formula	symmetry	system	functional	remark	computed bandgap energy [eV]	experimental value
ordered MoS1.5Se0.5	#26	-	r2SCAN+D3(BJ)-ATM	-	1.00	MoS1.5Se0.5 (alloy, P63/mmc): optical gap = 1.79 eV (1 layer, photoluminescence)
anticotunnite Li2O(001)	-	5.8 Å film	DFT (PBEsol)	-	2.45	bulk Li2O (Fm-3m): band gap = 8.0 eV (single crystal)
Li2PtH6	Fm-3m	(111) surface, 11.4 Å film	HISS	-	4.75	-
Na2Tl3Br5	-	thin film exposing the (100) face, about 13 Å thick (on the ordered crystal's own axes), with Cs for the outermost Tl	HSE06 hybrid DFT	-	3.93	-
AuAg4	I4/mmm	(110) surface, 6.1 Å film	DFT-LDA	-	0.00	-
Ca3YZr2N6	-	thin film exposing the (010) face, about 10 Å thick ({11-20} on the underlying hexagonal axes), with Sr for the outermost Ca	HSE06 hybrid DFT	-	0.00	-
BaSr3Pt8Ge2Sb6	#42	-	r2SCAN meta-GGA	-	0.00	-
Fe2PtPd(110)	#123	5.7 Å film	HISS	-	0.00	-
ScPtAg(100)	#129	8.7 Å film	r2SCAN+SOC	-	0.00	-
VPd(001)	#129	5.9 Å film	HISS	-	0.00	-
Pd4AgSn	-	thin film exposing the (100) face, about 8 Å thick (on the ordered crystal's own axes), with Ni for the outermost Pd	HSE06 hybrid DFT	-	0.00	-
Sr4MgIn3	#166	-	HSE12s+SOC	-	0.00	-
RhCo3Pt	R3m	(11-20) surface, 3.9 Å film	r2SCAN meta-GGA	-	0.00	-
gamma-MnO2	C2/m	(001) surface, 19.6 Å film	HISS	not the ground state	2.37	bulk MnO2 (P42/mnm): band gap = 0.26 eV (powder)
Lu3Ru2Ge3	Cmcm	(110) surface, 7.8 Å film	r2SCAN meta-GGA	-	0.00	-
HfPdSi	#189	-	HISS	-	0.00	-